CdHfO3 (cadmium hafnate) in C2/m by DFT-PBEsol → Hf-site bond length averaged over the 6 nearest neighbours 2.098 Å
AgCu2Au in P3m1 by DFT-PBEsol → density of states within about 0.2 eV of the Fermi energy 0.294 states/eV per atom, average Fermi velocity 11.08 10⁵ m/s
InAlN2 in P3m1, +1% uniaxial strain along [0001] by DFT-PBE → mean strain normal to the load axis -0.235 %
BeZn3S4 in P3m1, -1% biaxial strain in the (11-20) plane by DFT-r2SCAN → a 3.694 Å, c 12.13 Å, mass per unit volume 3.827 g/cm^3, mean NN distance 2.234 Å, minimum first-shell coordination distance d_min of Be 2.090 Å, largest Be–ligand distance in the first coordination shell 2.239 Å
PtCu2 in P-3m1, on the lattice of PtNi2 by DFT-PBEsol → mean NN distance 2.497 Å, Cu-site bond length averaged over the 12 nearest neighbours 2.576 Å
TlReS4 in I4_1/amd, at 1 GPa by PET-OMAD-S (machine-learned potential) → volume per atom 27.1 Å³/atom
t-selenium by PBE+D3(BJ) → volume per atom 24.2 Å³/atom; vs experiment: volume 26.10 Å³/atom (diffraction)
Pb2NbTiO6 in P4/mmm, +3.6% biaxial strain in the (110) plane by DFT-PBEsol → volume per atom 13.2 Å³/atom
CaFe2Sb3O8 in Ama2 by DFT-r2SCAN → net magnetic moment μ 0.00 Bohr magnetons per atom
Ga3AlP4 in Cm, +1.5% biaxial strain in the (001) plane by GFN1-xTB (tight binding) → strain energy per atom 3.817 meV per atom, mean biaxial stress (tension positive) 1.814 GPa
HfReS2Se2 in P3m1 by PBE+D3(BJ) → density of states within about 0.2 eV of the Fermi energy 0.530 states/eV per atom
TaNbN2 in Pmma, +1% uniaxial strain along [010] by PW91 → density of states within about 0.2 eV of the Fermi energy 0.184 states/eV per atom
SnGeSe4 in P2/m, +3% biaxial strain in the (100) plane, other dimensions held by PBE+D3(BJ) → mean NN distance 2.657 Å, minimum first-shell coordination distance d_min of Ge 2.639 Å, largest Ge–ligand distance in the first coordination shell 2.643 Å
tetragonal rutile vanadium dioxide, spins ferromagnetic by WC → computed bandgap 0.00 eV; vs experiment: VO2 (P21/c): band gap 0.6 eV
TiRuNi2Si8 in P2/m, at 2 GPa by DFT-r2SCAN → density of states within about 0.4 eV of the Fermi energy 0.255 states/eV per atom
Ca3Mn2O7 in Cmcm, -3.6% uniaxial strain along [001] by DFT-PBE (remark: doubtful: the result may have an error that comes from the set-up or the analysis) → average electron effective mass 0.95 m_0
AlWMo in I4mm by DFT-PBEsol → C13 154.2 GPa, C33 305.5 GPa, C44 93.80 GPa, direction-averaged Drude plasma frequency 4.823 eV, bare in-plane plasma frequency ω_p,ab 4.370 eV, Drude plasma frequency for light polarized along c 5.621 eV
Ba2F2ClI in P4mm, -1% uniaxial strain along [110] by DFT-PBEsol → volume per atom 26.1 Å³/atom
PbHgTe2 in P3m1 by HSE06@PBE → computed lowest direct bandgap 1.097 eV
Bi2InSbSe6, sheet by r2SCAN+D3(BJ) → hole conductivity effective mass (directional harmonic mean) 0.920 m_0
InGa2AlO6 in R3, -1.5% biaxial strain in the (0001) plane by WC → volume per atom 10.0 Å³/atom
MnCoSb2As2 in Pm, at 8 GPa by DFT-PBEsol → net magnetic moment μ 0.12 Bohr magnetons per atom
YAl2InN4 in I-4m2 by DFT-PBEsol → volume per atom 11.1 Å³/atom
Ga2Se2Te in R-3m by rev-vdW-DF2 → formation energy from the elements -0.34 eV per atom